Calculated properties

r-BN, +3% uniaxial strain along [11-20] by r2SCAN+rVV10 (remark: doubtful: two programs disagree under rev-vdW-DF2) => Tr(κL)/3 at 300 K 366.2 W m⁻¹ K⁻¹, lattice contribution to the thermal conductivity normal to the c axis at 300 K 543.0 W m⁻¹ K⁻¹, c-axis phonon thermal conductivity κph at T = 300 K 12.60 W m⁻¹ K⁻¹, κl,avg (300 K, no isotope scattering) 426.2 W m⁻¹ K⁻¹; vs experiment: unstrained BN (cubic, F-43m): thermal conductivity 749 W/(m K) (300 K); unstrained BN (hexagonal, P63/mmc): thermal conductivity 400 W/(m K) (in the basal plane), thermal conductivity 3 W/(m K) (along c, approximate value)
ordered Hf0.5Zr0.5O2 in I41/a by r²SCAN => Tr(κL)/3 at 300 K 3.353 W m⁻¹ K⁻¹, lattice contribution to the thermal conductivity normal to the c axis at 300 K 3.610 W m⁻¹ K⁻¹, c-axis phonon thermal conductivity κph at T = 300 K 2.839 W m⁻¹ K⁻¹, κl,avg (300 K, no isotope scattering) 3.357 W m⁻¹ K⁻¹
wurtzite CdS in P63mc by PET-OMat-S+D3(BJ) (machine-learned potential) => Tr(κL)/3 at 300 K 12.82 W m⁻¹ K⁻¹, lattice contribution to the thermal conductivity normal to the c axis at 300 K 12.02 W m⁻¹ K⁻¹, c-axis phonon thermal conductivity κph at T = 300 K 14.42 W m⁻¹ K⁻¹, κl,avg (300 K, no isotope scattering) 13.47 W m⁻¹ K⁻¹; vs experiment: thermal conductivity 0.2 W/(cm K) (300 K), thermal conductivity 14 W/(m K) (greenockite, in the basal plane), thermal conductivity 20 W/(m K) (along c, 300 K)
chalcopyrite As2CdSn in I-42d by PET-OMat-S+D3(BJ) (machine-learned potential) => Tr(κL)/3 at 300 K 5.716 W m⁻¹ K⁻¹, lattice contribution to the thermal conductivity normal to the c axis at 300 K 5.796 W m⁻¹ K⁻¹, c-axis phonon thermal conductivity κph at T = 300 K 5.554 W m⁻¹ K⁻¹, κl,avg (300 K, no isotope scattering) 5.802 W m⁻¹ K⁻¹; vs experiment: thermal conductivity 4 W/(m K) (298 K), thermal conductivity 4 W/(m K) (chalcopyrite, 300 K), thermal conductivity 6 W/(m K) (polycrystal, 98% dense, 295 K, less the electrons' part, steady state and laser flash)
SrBe2PAs in I4mm by r²SCAN (remark: doubtful) => Tr(κL)/3 at 300 K 5.750 W m⁻¹ K⁻¹, lattice contribution to the thermal conductivity normal to the c axis at 300 K 6.874 W m⁻¹ K⁻¹, c-axis phonon thermal conductivity κph at T = 300 K 3.502 W m⁻¹ K⁻¹, κl,avg (300 K, no isotope scattering) 5.763 W m⁻¹ K⁻¹
CaAl2Si2-type As2BaMg2 by PET-OMAD-S (machine-learned potential) => Tr(κL)/3 at 300 K 4.816 W m⁻¹ K⁻¹, lattice contribution to the thermal conductivity normal to the c axis at 300 K 5.066 W m⁻¹ K⁻¹, c-axis phonon thermal conductivity κph at T = 300 K 4.317 W m⁻¹ K⁻¹, κl,avg (300 K, no isotope scattering) 4.865 W m⁻¹ K⁻¹
LaNbO4 in I41/amd by r²SCAN => Tr(κL)/3 at 300 K 5.791 W m⁻¹ K⁻¹, lattice contribution to the thermal conductivity normal to the c axis at 300 K 5.178 W m⁻¹ K⁻¹, c-axis phonon thermal conductivity κph at T = 300 K 7.018 W m⁻¹ K⁻¹, κl,avg (300 K, no isotope scattering) 5.794 W m⁻¹ K⁻¹
ScGaO3 in R-3 by PET-MAD-S 1.6 (machine-learned potential) => Tr(κL)/3 at 300 K 10.18 W m⁻¹ K⁻¹, lattice contribution to the thermal conductivity normal to the c axis at 300 K 9.734 W m⁻¹ K⁻¹, c-axis phonon thermal conductivity κph at T = 300 K 11.05 W m⁻¹ K⁻¹, κl,avg (300 K, no isotope scattering) 10.21 W m⁻¹ K⁻¹
CdS6Zn5 in P-4m2 by PET-OMat-S (machine-learned potential) => Tr(κL)/3 at 300 K 13.30 W m⁻¹ K⁻¹, lattice contribution to the thermal conductivity normal to the c axis at 300 K 14.41 W m⁻¹ K⁻¹, c-axis phonon thermal conductivity κph at T = 300 K 11.07 W m⁻¹ K⁻¹, κl,avg (300 K, no isotope scattering) 14.10 W m⁻¹ K⁻¹
wurtzite SeZn in P63mc by PBEsol => Tr(κL)/3 at 300 K 17.28 W m⁻¹ K⁻¹, lattice contribution to the thermal conductivity normal to the c axis at 300 K 17.08 W m⁻¹ K⁻¹, c-axis phonon thermal conductivity κph at T = 300 K 17.69 W m⁻¹ K⁻¹, κl,avg (300 K, no isotope scattering) 18.06 W m⁻¹ K⁻¹; vs experiment: SeZn (F-43m): thermal conductivity 0.19 W/(cm K) (300 K, lattice part), thermal conductivity 18 W/(m K) (polycrystal, CVD); SeZn (cubic, F-43m): thermal conductivity 18 W/(m K) (single crystal)
ordered Sn0.25Si0.75 in R3m by PET-OMAD-S (machine-learned potential) => Tr(κL)/3 at 300 K 35.41 W m⁻¹ K⁻¹, lattice contribution to the thermal conductivity normal to the c axis at 300 K 38.32 W m⁻¹ K⁻¹, c-axis phonon thermal conductivity κph at T = 300 K 29.59 W m⁻¹ K⁻¹, κl,avg (300 K, no isotope scattering) 39.17 W m⁻¹ K⁻¹
CaAgP in P63/mmc by PET-OMAD-S (machine-learned potential) => Tr(κL)/3 at 300 K 2.476 W m⁻¹ K⁻¹, lattice contribution to the thermal conductivity normal to the c axis at 300 K 2.738 W m⁻¹ K⁻¹, c-axis phonon thermal conductivity κph at T = 300 K 1.952 W m⁻¹ K⁻¹, κl,avg (300 K, no isotope scattering) 2.486 W m⁻¹ K⁻¹
CuKS in P-6m2 by r²SCAN (remark: doubtful: two programs disagree under PBEsol) => Tr(κL)/3 at 300 K 4.262 W m⁻¹ K⁻¹, κl,avg (300 K, no isotope scattering) 4.355 W m⁻¹ K⁻¹
AlInN3Sc in P3m1, -0.75% uniaxial strain along [1-100] by PET-MAD-S 1.6 (machine-learned potential) => Tr(κL)/3 at 300 K 9.394 W m⁻¹ K⁻¹, lattice contribution to the thermal conductivity normal to the c axis at 300 K 9.462 W m⁻¹ K⁻¹, c-axis phonon thermal conductivity κph at T = 300 K 9.258 W m⁻¹ K⁻¹, κl,avg (300 K, no isotope scattering) 9.401 W m⁻¹ K⁻¹
zinc-blende ZnS in F-43m by r²SCAN => Tr(κL)/3 at 300 K 35.34 W m⁻¹ K⁻¹, κl,avg (300 K, no isotope scattering) 39.89 W m⁻¹ K⁻¹; vs experiment: thermal conductivity 0.27 W/(cm K) (cubic, 300 K)
AsGa3P2 in C2/m by PET-OMAD-S (machine-learned potential) => Tr(κL)/3 at 300 K 20.30 W m⁻¹ K⁻¹, κl,avg (300 K, no isotope scattering) 20.68 W m⁻¹ K⁻¹